intermetallic AgZnIn2 in R-3m, -1.2% equibiaxial strain in (0001) by HSE06 → mean atomic volume 21 Å³/atom
C10H14MgN4O8 in P-1, external pressure of 2 GPa by r2SCAN+rVV10 → mean atomic volume 8 Å³/atom [measured: C10H14MgN4O8 (P-1) at ambient pressure: volume 9.69 Å³/atom (293 K, diffraction)]
intermetallic Ir8Cu in I4/mmm by PET-OMat-S (machine-learned potential) → C44 185.0 GPa, ν_VRH 0.276, isotropic aggregate VP 4.980 km/s, vt (polycrystal) 2.771 km/s, θD from the mean sound velocity 378.3 K
In5CN4 in I4/m by PET-OMAD-S (machine-learned potential) (remark: without LO-TO splitting) → maximum zone-center phonon frequency (no LO-TO splitting) 494 1/cm
francium chromium sulfide (FrCrS2) in R-3m by PBEsol → hole conductivity effective mass (directional harmonic mean) 1.013 m0, Voigt–Reuss–Hill shear modulus 36.41 GPa, E_Hill 90.67 GPa, C11 114.8 GPa, C12 31.64 GPa, C13 32.08 GPa
lead bismuth hafnium oxide (PbBi2HfO6) in R3 by r²SCAN → electron band mass 0.84 m0
copper indium tin oxide (CuInSn2O6) in R3 by PBEsol → density of electronic states g(E) within roughly 0.2 eV on either side of the Fermi level 0.722 states/eV per atom
Cu4Zr2Te5S in Cm, +4.5% biaxial strain in the (001) plane by PET-OMAD-S (machine-learned potential) → mean atomic volume 25 Å³/atom
lead magnesium chloride (PbMg2Cl6) in P-31m, applied [1-100]–[11-20] shear of +2.25% by HSE06 → average nearest-neighbour interatomic distance 2.543 angstrom, minimum first-shell distance around Mg 2.495 angstrom, longest Mg bond length in the first coordination shell 2.513 angstrom
In5AlAs4Sb2 in Pmm2, +1.8% shear strain between [010] and [100] by PBEsol → calculated E_gap 0.0 eV
sodium vanadium telluride (Na3VTe4) in P-43m by PET-OMAD-S (machine-learned potential) (remark: without LO-TO splitting) → maximum zone-center phonon frequency (no LO-TO splitting) 312 1/cm
AgBC4PN3 in R3m, +2.4% strain applied along the [11-20] axis by PBEsol (remark: doubtful) → hole conductivity effective mass (directional harmonic mean) 2.157 m0